[DFT (PBEsol)] nickelous oxide (R-3m, no. 166), Cl(O), substituted fraction x = 1/14 (remark: doubtful): calculated maximum gap around the Fermi energy = 0.437 eV, calculated energy gap between occupied and unoccupied states = 0.000 eV [experiment: undoped NiO (R-3m): band gap 4.0 eV (powder, O K-edge x-ray emission and absorption)]